Simulation summary

Task: estimate the HSE06 result for triclinic Cu2InBTe3Se (#1).
Answer: Γ-point frequency of the computational cell's topmost phonon branch 529.0 cm^-1 and formation energy referenced to the I-4 phases of Cu2InBSe4 and Cu2InBTe4 11.69 meV atom⁻¹

Q: What does LDA give for rhombohedral LiSbSe2 (#166)?
A: The calculated smallest direct gap is 0.586 eV.

Task: estimate the r²SCAN result for cubic Sr3BiO (#221).
Answer: mean atomic volume 27.8 Å³/atom

Task: estimate the r²SCAN result for monoclinic ordered PbS0.5Se0.5 (#12) (under biaxial strain of -3% in the (001) plane, other dimensions fixed).
Answer: mean nearest-neighbour distance 2.944 angstrom, minimum first-shell distance around S 2.916 angstrom and maximum distance from S to its first-shell neighbors 3.002 angstrom

Task: estimate the PET-OMAD-S+D3(BJ) (machine-learned potential) result for rhombohedral PbCd4SeTe4 (#160) (remark: without LO-TO splitting).
Answer: maximum zone-center phonon frequency (no LO-TO splitting) 182 cm^-1

Q: What does PET-OMat-S (machine-learned potential) give for NbAu3 (Pmmn)?
A: The lowest Γ-point phonon frequency excluding acoustic modes (imaginary reported as negative) is 56.39 cm^-1.

Q: What does r²SCAN give for tetragonal Ta2Sn (#139)?
A: The room-temperature resistivity is 19.1 μΩ cm.

Task: estimate the GGA-PBEsol result for PtV2Si2 (P4/mbm).
Answer: lowest Γ-point phonon frequency excluding acoustic modes (imaginary reported as negative) 87.19 cm^-1, phonon-limited in-plane resistivity ρ_ab at room temperature 64.05 μΩ cm, c-axis ρ_e-ph at room temperature 49.45 μΩ cm, e-ph coupling constant 0.422 and mean free path l_e of conduction electrons at room temperature 3.344 nm

Q: What does HSE06 give for rhombohedral K2TlAsCl6 (#146) (under biaxial strain of +1.6% in the (11-20) plane, other dimensions fixed) (remark: doubtful: the cells may differ in a second way, such as a distortion that only some of them made, so their differences needn't come from the stated change; without LO-TO splitting)?
A: The maximum zone-center phonon frequency (no LO-TO splitting) is 264 cm^-1.

Task: estimate the GGA-PBEsol result for tetragonal Pb3SnS4 (#123).
Answer: mean atomic volume 25.2 Å³/atom

Task: estimate the r²SCAN result for tetragonal ordered Hf0.25Zr0.5Ti0.25O2 (#121) ((001) biaxial strain, ε = +2%).
Answer: mean atomic volume 11.3 Å³/atom

Task: estimate the TM result for rhombohedral CsIrSe2 (#160).
Answer: calculated smallest direct gap 1.296 eV

Q: What does HSE06 give for monoclinic In2SnBi2 (#12) ((100) biaxial strain, ε = -1%)?
A: The mean atomic volume is 29.0 Å³/atom.

Task: estimate the EV93 result for rhombohedral CsLaSSe (#160).
Answer: electron effective mass m* 0.72 mₑ

Task: estimate the r²SCAN result for tetragonal ordered In0.8Ga0.2P (#82) (-1.5% strain applied along the [100] axis).
Answer: mean atomic volume 24.4 Å³/atom

Task: estimate the HSE06 result for hexagonal ScIr3B2 (#191).
Answer: mean atomic volume 12.7 Å³/atom

Q: What does r²SCAN+D4+SOC give for orthorhombic silver(III) oxide (#43) (+1.5% strain applied along the [001] axis)?
A: The mean atomic volume is 12.4 Å³/atom.
As measured, unstrained Ag2O3 (Fdd2) has a volume of 12.36 Å³/atom (diffraction).

Q: What does PET-OMat-S (machine-learned potential) give for tetragonal Mg2Sc6FeCo3 (#107)?
A: The aggregate shear-wave velocity V_S is 3.004 km s⁻¹ and the Debye temperature derived from elastic moduli is 379.3 K.

Task: estimate the PET-OMAD-S (machine-learned potential) result for tetragonal ScZr2Al (#119).
Answer: G_H 44.22 GPa, VRH Young's modulus 112.5 GPa, c11 121.3 GPa, c12 76.19 GPa, c13 54.30 GPa and c33 129.5 GPa

Q: What does LDA give for rhombohedral ScLiO2 (#166)?
A: The harmonic mean of the directional hole effective masses is 1.107 mₑ.

Task: estimate the r²SCAN+D4 result for Ba2CuO3 (Immm) (remark: doubtful: it includes the strain energy of another functional's geometry).
Answer: enthalpy of formation -2.26 eV atom⁻¹

Q: What does GGA-PBEsol give for monoclinic GaAl3N3As (#8) (remark: without LO-TO splitting)?
A: The maximum zone-center phonon frequency (no LO-TO splitting) is 636 cm^-1.

Q: What does r²SCAN give for rhombohedral CsRbSn2O3 (#166)?
A: The mean atomic volume is 25.1 Å³/atom.

Q: What does HSE06 give for tetragonal Ca3SbBrCl2 (#123)?
A: The enthalpy of formation is -1.96 eV atom⁻¹.

Q: What does rVV10 give for TiNb3S5Se3 (P3m1)?
A: The c33 is 53.36 GPa, the c44 is 8.21 GPa and the Hill-averaged Poisson ratio is 0.279.

Task: estimate the TM result for rhombohedral BaMg3C4N8 (#166) (remark: doubtful: the cell and its end members may not have kept one structure).
Answer: formation energy referenced to the R-3m phases of MgCN2 and BaCN2 108.8 meV atom⁻¹

Task: estimate the PET-OMat-S (machine-learned potential) result for cubic AuNi7 (#225) (remark: without LO-TO splitting).
Answer: maximum zone-center phonon frequency (no LO-TO splitting) 297 cm^-1

Task: estimate the r²SCAN0+SOC result for tetragonal BeAg2GeS4 (#82).
Answer: calculated smallest direct gap 3.625 eV

Task: estimate the HSE06 result for tetragonal SrIn4 (#139) (remark: without LO-TO splitting).
Answer: maximum zone-center phonon frequency (no LO-TO splitting) 176 cm^-1

Task: estimate the LAK result for hexagonal Pd3Pt3GeSi2 (#174).
Answer: mean atomic volume 15.3 Å³/atom

Task: estimate the LDA result for tetragonal Pd4Ni (#139) (uniaxial strain ∥ [110]: +2%, transverse dimensions constant).
Answer: N(E) within ~0.2 eV of E_F 1.836 states/eV per atom, near-E_F spin polarization -34.77 % and highest spin magnetic moment among all atomic sites 0.822 μB

Q: What does rev-vdW-DF2 give for Hf6CNO (P312)?
A: The calculated band-gap energy is 0.00 eV.